Hg1 Na2 S2 Sn1 Te2 (Fmm2) (uniaxial [001] strain of +1.5%, laterally clamped) was studied in HSE06, where its calculated smallest direct gap equals 0.943 eV. Within HSE06@PBE, O2 Rb1 Y1 (R-3m) is found to have a calculated smallest direct gap of 5.495 eV. Within SCC-DFTB+LJ (tight binding), C18H10S4 (P-1) (under an applied pressure of 2 GPa) is found to have a calculated smallest direct gap of 0.935 eV. calcium orthotellurate (R-3) was studied in HSE06, where its calculated smallest direct gap equals 5.940 eV and its hole mass (harmonic mean over directions) equals 2.287 m_e. CsPbBr3 (P4/mbm) (+2.4% biaxial strain in the (001) plane) was studied in r2SCAN, where its calculated smallest direct gap equals 2.348 eV. Cl2 O1 Se1 (P21/m) (under an applied pressure of 1.5 GPa) was studied in HSE06+D3(BJ), where its calculated smallest direct gap equals 4.235 eV and its median energy of the optical transitions equals 7.138 eV. Within B3PW91, Ag1 Ba2 Cu1 Sb2 (P-6m2) (-2% [11-20] uniaxial strain) is found to have a calculated smallest direct gap of 1.167 eV. Within HSE06+D3, C14H4S12 (P21) is found to have a calculated smallest direct gap of 2.196 eV. Al4 Si1 Sn1 Te2 (I-4) was studied in HSE06, where its calculated smallest direct gap equals 1.566 eV and its hole mass (harmonic mean over directions) equals 0.242 m_e. Ag2 La1 S1 Sb1 Te3 (Pm) (at the lattice parameters of Na2LaSbTe3S) was studied in evGW@r2SCAN, where its calculated smallest direct gap equals 1.610 eV. As measured, ZrSe2 (P-3m1) has a smallest direct gap of 1.61 eV. ZrSe2 (R-3m) was studied in PBEsol0, where its calculated smallest direct gap equals 2.469 eV. Li4 O5 U1 (I4/m) was studied in HSE06, where its calculated smallest direct gap equals 4.201 eV. Al2 As3 Ga4 Sb3 (P3m1) (under biaxial strain of -3% in the (0001) plane) was studied in LAK, where its calculated smallest direct gap equals 0.402 eV. Experimentally, AlN (F-43m) has a smallest direct gap of 5.93 eV (film, spectroscopic ellipsometry). Within LDA, aluminum nitride (Fm-3m) (-3% [110] uniaxial strain) is found to have a calculated smallest direct gap of 6.318 eV. Within HSE06, Mg2 Pb3 Se5 (R-3m) is found to have a calculated smallest direct gap of 1.070 eV. Measurements on ThNF (R-3m) find a band gap of 3.0 eV (approximate experimental value). thorium nitride fluoride (R-3m) was studied in r2SCAN+D3(BJ), where its calculated smallest direct gap equals 2.587 eV. Al2 Ga2 Se1 Te5 (P1) was studied in HSE06, where its calculated smallest direct gap equals 1.859 eV and its hole mass (harmonic mean over directions) equals 0.395 m_e. Within HSE06, Ca1 H1 Mg1 P1 (P63mc) is found to have a calculated smallest direct gap of 3.248 eV. Ge4SeTe3 (Pm) was studied in evGW0@r2SCAN, where its calculated smallest direct gap equals 0.421 eV. Hf1 K2 Li2 Te4 (C2/m) was studied in HISS, where its calculated smallest direct gap equals 1.380 eV, its shear modulus (Hill average) equals 15.43 GPa, its Young's modulus (Hill average) equals 38.62 GPa, its Poisson's ratio (Hill average) equals 0.252, its longitudinal speed of sound in a polycrystal equals 3.117 km/s and its transverse speed of sound in a polycrystal equals 1.796 km/s. C26H20N2O4Se4 (C2/c) (at the lattice parameters of C26H20N2O4S4) was studied in rVV10, where its calculated smallest direct gap equals 1.093 eV. Experimentally, PbS (rocksalt, Fm-3m) has a smallest direct gap of 0.41 eV (300 K, direct). lead(II) sulfide (I4/mmm) was studied in v2-sregTM, where its calculated smallest direct gap equals 1.531 eV. C3H9ClSn (P21/m) (at 4 GPa) was studied in rev-vdW-DF2, where its calculated smallest direct gap equals 4.964 eV. delafossite YCuO2 (R-3m) was studied in B1WC, where its calculated smallest direct gap equals 4.001 eV. Within DD-RSH-CAM, Fr2NiH4 (I4/mmm) is found to have a calculated smallest direct gap of 4.915 eV and a median energy of the optical transitions of 12.23 eV. Within HSE06, Ca3 O6 Sc2 (I4/mmm) (at the lattice parameters of Ca3Ga2O6) is found to have a calculated smallest direct gap of 4.515 eV. In experiments on unstrained ZnS (sphalerite, F-43m), the band gap is 3.6 eV. zinc sulphide (P63mc) (under biaxial strain of +3% in the (0001) plane) was studied in HSE06@PBE, where its calculated smallest direct gap equals 2.925 eV. Within r2SCAN+rVV10, C16H14IN3O2 (P1) is found to have a calculated smallest direct gap of 3.235 eV. Within vdW-DF, C2 S5 Se1 Tl4 (C2) is found to have a calculated smallest direct gap of 1.761 eV. Within HSE06, CuVF6 (R-3) is found to have a calculated smallest direct gap of 1.014 eV. Within HSE06+D3(BJ), C2H9N11O8 (C2/c) (under an applied pressure of 1 GPa) is found to have a calculated smallest direct gap of 4.702 eV and a hole mass (harmonic mean over directions) of 3.886 m_e. Hg2 Mg2 S1 Se3 (R3m) was studied in WC, where its calculated smallest direct gap equals 0.272 eV.